First-principles data

TaZnGa2 in P4/mmm / DFT-r2SCAN / calculated band gap: 0.00 eV
cubic BaSnO3 in Pm-3m / DFT-r2SCAN / electron effective mass for density of states calculations: 0.20 m_0 / density of states effective mass of holes mdh: 6.43 m_0 / minimum energy separation to the next conduction band for states near the CBM: 3.92 eV / minimum directional electron effective mass: 0.20 m_0 / electron effective mass in the heaviest direction: 0.20 m_0 / energy of the lowest opposite-spin conduction state above the conduction band minimum: 0.00 eV [experimental value: BaSnO3 (cubic perovskite, Pm-3m): electron mass = 0.19 m_e (film, 1.6e+19 carriers per cm³, n-type, at or below this carrier density)]
AgFeMo2O8 in P2/c, No. 13 / r²SCAN+U / enthalpy of formation: -1.68 eV/atom
CuAl2-type Ta2Ni / r²SCAN+rVV10 / magnetization M: 0.00 Bohr magnetons per atom
SrCrO4 in P21/c / DFT-r2SCAN / enthalpy of formation: -2.55 eV/atom [experimental value: formation enthalpy = -1435 kJ/mol (monoclinic)]
Dy2Ge2O7 in C2/m, No. 12 / DFT-HSE06 (remark: 4f levels left out) / calculated smallest direct gap: 5.85 eV / calculated Eg (with SOC): 5.85 eV
Sc2In4O9 in P-3c1, No. 165, carriers: electrons / DFT-HSE06 / smallest HSE06 direct gap between the first and second conduction bands near the band edge (up to 5 eV): 0.84 eV
Hf4ZrC4 in I4/m, No. 87 / DFT-r2SCAN / K0: 201 GPa
wurtzite-stannite Cu2CdGeS4 / AMSET without the carriers' screening of phonons (r²SCAN's bands fitted to HSE06's, with spin-orbit coupling) / POP share of the total electron scattering rate at 300 K (pure crystal): 93 % / n-type power factor anisotropy at 300 K (AMSET, best-axis peak over worst-axis value at the same doping): 1.1 / n-type PF_max at 300 K (AMSET, best axis): 4.4 μW/(cm K²) / electrical conductivity σ calculated with AMSET for 10¹⁹ cm⁻³ electron doping at 300 K: 294 S/cm / μn from AMSET at 300 K and 10¹⁹ electrons/cm³: 183 cm² V⁻¹ s⁻¹
CaF2-type PtGa2, (1 1 1)-oriented surface / DFT-r2SCAN / surface energy: 0.96 J/m2
petzite (Ag3AuTe2) / DFT-r2SCAN / shear modulus G: 12 GPa / Young modulus: 32 GPa
BaNd2S4 in Pnma / DFT-HSE06 (remark: 4f levels left out) / calculated band gap: 2.47 eV
CaCu2O4 in I41/a, (101) surface / DFT-r2SCAN (remark: may be polar) / surface energy: 1.60 J/m2
stannite-type Cu2HgGeTe4 / DFT-r2SCAN / K0: 51 GPa
Rh3HgPbS2 in R-3m, No. 166 / DFT-r2SCAN / K0: 95 GPa
ZnSc2S4 thiospinel / DFT-HSE06 / calculated band gap: 1.59 eV [experimental value: band gap = 2.07 eV (powder, diffuse reflectance)]